## GaTeSiAs, sheet, two layers, turned 180°, Te over Si
r²SCAN+D3(BJ) results
remark: doubtful
electron affinity: 4.6 eV

## Au2InSn (#164), 2 + 2 superlattice
r²SCAN results
volume: 23 Å³ per atom

## ErPdAsP (#129)
PBEsol+SOC results
density of states within about 0.4 eV of the Fermi level: 1.613 states/eV per atom
largest spin moment on one atom: 2.388 μB
largest orbital moment on one atom, in size: 3.156 μB

## MoWIrCo (#123), 2 + 2 superlattice
r²SCAN results
density of states within about 0.4 eV of the Fermi level: 0.577 states/eV per atom

## RbTlF2 (#38), 3 + 3 superlattice
r²SCAN+rVV10 results
density: 6.369 g/cm³
mean distance to the nearest neighbour: 2.577 Å
lattice constant a: 4.035 Å
lattice constant b: 3.659 Å
lattice constant c: 34.73 Å
mean distance from Tl to its 5 nearest neighbours: 2.702 Å

## SiS2, 2D sheet, two layers, turned 180°, S over S
HSE06+D3 results
electron affinity: 4.8 eV

## Nb2Cd3Ir3 (R-3m), 2 + 2 superlattice
r²SCAN results
density of states within about 0.4 eV of the Fermi level: 0.469 states/eV per atom

## GeBi2S2Te2 (#44)
PET-MAD-S 1.6 (machine-learned potential) results
formation energy: -0.2 eV per atom

## rock-salt PbSe
LDA results
volume: 27 Å³ per atom
experimental value: volume = 28.67 Å³/atom (298 K, diffraction)

## BaAg2Ga (#166)
PBEsol results
formation energy: -0.3 eV per atom

## Li2Lu2Pd2SiGe (#160), 2 + 2 superlattice
SevenNet-0 (machine-learned potential) results
volume: 16 Å³ per atom

## RbKCu2C4 (#115), 1 + 1 superlattice
LDA results
remark: doubtful: it relaxed to a cell whose proportions differ from the given one's by over 8%
volume: 21 Å³ per atom